According to r2SCAN, fcc Hf has an average volume per atom of 22 Å3/atom. As measured, Hf (P63/mmc) has a volume of 22.38 Å³/atom (diffraction).

According to PBE, Al₃N₂As (Imm2, #44) has a density of states within about 0.2 eV of the Fermi energy of 0.143 states/eV per atom.

At the LDA level, Pb4SSe3 (Pmm2) (remark: doubtful) shows a bulk modulus K of 61 GPa.

At the r2SCAN level, a sheet of ZrNCl shows an EA of 4.5 eV.

At the r2SCAN level, VPtNi (Pmmm, #47) (under biaxial strain of -1.5% in the (001) plane) shows a density of states within about 0.2 eV of the Fermi energy of 0.723 states/eV per atom.

At the PW91 level, MoMn (Cmmm, #65) shows a density of states within about 0.2 eV of the Fermi energy of 0.986 states/eV per atom, an average Fermi velocity of 4.335 10⁵ m/s, a spin polarization ratio near the Fermi energy of 38.20 % and a maximum site-projected spin moment of 1.541 μ_B.

According to PBE, NaScW₂O₈ (I-4, #82) (remark: doubtful) has a directional harmonic mean hole mass ⟨1/mh*⟩⁻¹ of 2.097 m_e.

According to r2SCAN, B2 FeCo has a D_calc of 8.341 g cm⁻³, a mean nearest-neighbour (NN) spacing of 2.458 Å, a unit-cell edge length a of 2.838 Å and a mean distance d_avg of the 8 nearest atoms from the Co site of 2.458 Å. Measurements on it find a density of 8.2 g/cm³ (wairauite) and a = 2.855 Å (CsCl type (B2)).